Formula, Space group, System, Method, Remark, Highest-frequency Γ mode without LO–TO splitting [cm⁻¹], expt.
cubic cesium lead chloride, "Pm-3m, cubic", ε_biax = -1% in the (001) plane, DFT-PBEsol, without LO-TO splitting, 156, -
Sr4ZnO5, I4, -, rigid-ion Morse (force field), without LO-TO splitting, 491, -
tetragonal Cu2LiSbS4, "I-42m, tetragonal", -, PET-MAD-S 1.6 (machine-learned potential), without LO-TO splitting, 382, -
orthorhombic BiAg3O6, "Cmmm, orthorhombic", -, SevenNet-l3i5 (machine-learned potential), without LO-TO splitting, 475, -
Ba3Mg2Cu2As4, P-3m1, -, SevenNet-l3i5+D3(BJ) (machine-learned potential), without LO-TO splitting, 231, -
Sn6CuTe2, P-62m, -, PET-MAD-S 1.6 (machine-learned potential), without LO-TO splitting, 165, -
MgCd2HgTe4, P3m1, -, DFT-PBEsol, without LO-TO splitting, 254, -
layered lithium chromium oxide, "R-3m, rhombohedral", +0.8% [0001] uniaxial strain, MACE-MPA-0 (machine-learned potential), not the ground state; without LO-TO splitting, 510, "unstrained LiCrO2 (R-3m): highest zone-centre phonon = 589 cm⁻¹ (powder, Raman scattering at ambient conditions)"
monoclinic IrCo3Ge4, "C2/m, monoclinic", -, DFT-PBEsol, without LO-TO splitting, 324, -
rhombohedral CdPd4O8, "R-3m, rhombohedral", -, SevenNet-l3i5 (machine-learned potential), without LO-TO splitting, 552, -
tetragonal Fe2ThSi2, "I4/mmm, tetragonal", -1.2% [100] uniaxial strain, DFT-PBEsol, without LO-TO splitting, 433, -
FeNi9Pd2, P4/mmm, -, PET-OMat-S (machine-learned potential), without LO-TO splitting, 276, -
trigonal Pt2Si3, "P-3m1, trigonal", -, SevenNet-0 (machine-learned potential), without LO-TO splitting, 266, -
tetragonal Ga2La4O, "I4/mmm, tetragonal", -, DFT-PBEsol, without LO-TO splitting, 375, -
orthorhombic In4AuLiCa2, "Amm2, orthorhombic", -, PET-OMat-S (machine-learned potential), without LO-TO splitting, 354, -
orthorhombic Cu4RbFr3, "Pmmm, orthorhombic", -, DFT-HSE06, without LO-TO splitting, 66, -
orthorhombic Hg2Mg3Se2Te3, "Imm2, orthorhombic", -, MACE-MPA-0 (machine-learned potential), without LO-TO splitting, 258, -
tetragonal AgRb5O2S, "P4/mmm, tetragonal", -, MACE-MPA-0 (machine-learned potential), without LO-TO splitting, 528, -
Cu2ZnHfS4, I-4, -, PET-OMat-S (machine-learned potential), without LO-TO splitting, 364, -
triclinic Cd2Ag5, "P-1, triclinic", -, PET-MAD-S 1.6 (machine-learned potential), without LO-TO splitting, 139, -
orthorhombic BiAgRbCs, "Ama2, orthorhombic", -, PET-MAD-S 1.6 (machine-learned potential), without LO-TO splitting, 163, -
rhombohedral Pd3Co3Fe, "R3m, rhombohedral", -, MACE-MPA-0 (machine-learned potential), without LO-TO splitting, 230, -
tetragonal Ni2TiW5, "P-4m2, tetragonal", -, PET-OMat-S (machine-learned potential), without LO-TO splitting, 376, -
monoclinic Al5Rh2Ti, "P2/m, monoclinic", -, DFT-PBEsol, without LO-TO splitting, 409, -